Simulation summary

Task: estimate the PET-OMat-S+D3(BJ) (machine-learned potential) result for v_P (q = 0) in lithium mercury phosphide LiHgP (R3m, no. 160) (+3% biaxial (111) strain, 24-atom supercell, elemental reference states).
Answer: E_form 1.17 eV

Q: What does DFT (r2SCAN) give for Na₆S₅O (P31m, no. 157)?
A: The hole eff. mass (directional harmonic avg.) is 2.903 m0.

Task: estimate the DFT (PBEsol) result for a (110) film of Al2Cu (about 12 Å thick).
Answer: N(E) within ~0.2 eV of E_F 0.343 states/eV per atom

Task: estimate the DFT (PBEsol) result for Ti3Nb (I4/mmm) (remark: doubtful).
Answer: Fermi-surface average of v_F 2.333 10⁵ m/s

Q: What does PBE+D3(BJ) give for a sheet of SnPtSe4 (P2/m) (1 layer)?
A: The ionisation energy is 5.42 eV.

Q: What does PW91 give for cubic NbKO₃ (remark: doubtful: it includes the strain energy of another functional's geometry)?
A: The formation enthalpy is -2.59 eV/atom.
In experiments on NbKO3 (orthorhombic perovskite, Amm2), the formation enthalpy is -1336 kJ/mol (powder, 298 K, oxide melt solution calorimetry with thermochemical cycle).

Q: What does DFT (PBEsol) give for a neutral Ag vacancy (next to 8 Li and 4 Sb) in Ag2Li4BiSb (P4/nmm) (32-atom cell) (remark: doubtful)?
A: The N(E) within ~0.4 eV of E_F is 0.192 states/eV per atom.

Task: estimate the DFT-LDA result for B_Si in Ge₅Si (P3m1, no. 156) (substituted fraction x = 1/4).
Answer: ΔE_sub 0.95 eV

Q: What does DFT (PBEsol) give for the (112̄0) face of AlIn₂NSb₂ (P3m1, no. 156) (thickness t = 8.3 Å)?
A: The surface energy per unit area is 0.20 J/m2.

Task: estimate the DFT (PBEsol) result for the (001) surface of rock-salt NbC (Fm-3m) (4.5 Å film).
Answer: N(E) within ~0.2 eV of E_F 0.334 states/eV per atom

Task: estimate the HSE06@PBE result for the (101̄0) face of aluminum nitride AlN (thickness t = 10.9 Å).
Answer: CBM depth below vacuum 2.69 eV
Experimentally, AlN (wurtzite, P63mc) has an electron affinity of 1.9 eV (298 K).

Task: estimate the DFT (PBEsol) result for the (001) face of In (Cmce, no. 64) (thickness t = 5.1 Å).
Answer: work function 4.12 eV
Experimentally, In (phase not stated) has a work function of 4.12 eV (polycrystal or average over low-index faces).